GaO₆Sc₃ (space group Ia3̄) by r²SCAN => enthalpy of formation -3.37 eV/atom
B27 titanium monosilicide (001), slab: large by RPBE => DFT-RPBE adsorption energy E_ads of H -0.04 eV, DFT-RPBE adsorption energy E_ads of Cl -1.60 eV, RPBE adsorption energy difference E_ads(H) − E_ads(Cl) 1.56 eV
NaHf3N4 (space group P63/mmc), (0001) surface by PBEsol => surface energy per unit area 0.94 J/m²
Bi₂GeO₅ (310) (space group Cmc2₁) by r2SCAN+rVV10 => semilocal electron affinity χ = E_vac − E_C 3.87 eV, semilocal ionisation potential IP = E_vac − E_V 6.80 eV
In₂Mg₂Te₅ (space group P3̄m1) by r2SCANh => calculated minimum vertical gap between the valence and conduction bands 1.31 eV, calculated energy gap including spin-orbit interaction 1.06 eV, crystallographic density D_x 5.11 g/cm^3, formation energy ΔE_cp relative to the most competing phases 33 meV/atom
LuGG garnet, Ga interstitial by r2SCAN, against HSE06's band edges => energy separation between the deepest defect level and the nearest band edge 1.46 eV
CaMg₃O₄ (space group Pm3̄m) by r2SCAN+rVV10 => enthalpy of formation -2.94 eV/atom
B₁₄Ca₇Rh₂₀ (space group Fmmm) by r²SCAN => average volume per atom 13.2 Å3/atom [experimental value: volume = 13.16 Å³/atom (diffraction)]
CTlZr₃ (space group Pm3̄m) by r²SCAN => shear modulus 73 GPa, modulus of elasticity 187 GPa
InS₆Sm₃ (space group Cmc2₁) by HSE06 (remark: 4f levels left out) => calculated minimum vertical gap between the valence and conduction bands 3.07 eV, calculated energy gap including spin-orbit interaction 2.99 eV
ScCuZn (space group Amm2), (102) surface by r²SCAN => surface energy per unit area 1.61 J/m²
LaTa₇O₁₉ (lanthanum heptatantalate) (space group P6̄c2), (101̄1) slab by r²SCAN => surface energy per unit area 1.28 J/m²
AgHf₇O₁₆ (space group P1) by r²SCAN => calculated band gap 0.57 eV
Al₂NiS₄ (space group P3̄m1) by r2SCAN+U+rVV10 => exfoliation energy per unit area 15.6 meV/Å², exfoliation energy without dispersion correction 2.54 meV/Å²
YRhSi (space group Pnma) by r²SCAN => ⟨γ⟩_Wulff 1.43 J/m², percentage of total facet area from the dominant form in the equilibrium morphology 37 %, flatness of the equilibrium crystal shape 1.06, elongation of the equilibrium crystal shape 1.21, equilibrium crystal shape (ECS) sphericity Ψ 0.93, formation energy at a particle size of 5 nm -0.904 eV/atom
O₁₀Sn₄Ti (space group P1̄) by HSE06 => calculated band gap 3.70 eV